How well do first-principles methods describe Sc2S3 (Fddd)?

### Band gap
| source | value | notes |
|---|---|---|
| measured | 2.8 eV | - |
| measured | 2.53 eV | optical gap, at an unstated temperature, by diffuse reflectance, on a powder |
| measured | 2.78 eV | - |
| PBEsol | 0.82 eV | calculated |
| GW (G0W0@r2SCAN) | 2.50 eV | calculated |
| LC-ωPBE | 6.69 eV | calculated |
| LDA | 0.87 eV | calculated |
| MS-PBEl | 1.49 eV | calculated |
| HSE06 | 1.99 eV | calculated |
| HLE17 | 1.50 eV | calculated |
| MS0 | 1.67 eV | calculated |
| vdW-DF3-opt1 | 0.99 eV | calculated |
| r2SCAN | 1.38 eV | calculated |
| HSEsol | 1.92 eV | calculated |
| PBE0 | 2.69 eV | calculated |
| optB88-vdW | 1.04 eV | calculated |
| mBEEF | 1.65 eV | calculated |

### Cohesive energy
| source | value | notes |
|---|---|---|
| measured | 5.71 eV per atom | heats of formation |
| r2SCAN | 5.58 eV/atom | calculated |
| r2SCAN+rVV10 | 5.75 eV/atom | calculated |
| diffusion Monte Carlo on cohesion (with LDA's fixed nodes) | 5.46 eV/atom | calculated |

### Density
| source | value | notes |
|---|---|---|
| measured | 2.91 g/cm³ | - |
| measured | 2.89 g/cm³ | Sc2S3 type, orthorhombic, 298 K |
| measured | 2.897 g/cm³ | pycnometry |
| measured | 2.96 g/cm³ | orthorhombic, powder, x-ray diffraction |
| PBEsol | 3.01 g/cm³ | calculated |
| r2SCAN+rVV10 | 2.94 g/cm³ | calculated |
| r2SCAN | 2.89 g/cm³ | calculated |
| HSE06 | 2.9 g/cm³ | calculated |

### Formation energy
| source | value | notes |
|---|---|---|
| measured | -1171.5 kJ/mol, or -2.4284 eV/atom | formation enthalpy, 298 K |
| PET-MAD-S 1.6 (machine-learned potential) | -2.238 eV/atom | calculated |
| r2SCAN+D3(BJ) | -2.309 eV/atom | calculated |
| r2SCAN | -2.197 eV/atom | calculated |
| HSE06 | -2.152 eV/atom | calculated |
| PBEsol | -1.994 eV/atom | calculated |
| r2SCAN+rVV10 | -2.215 eV/atom | calculated |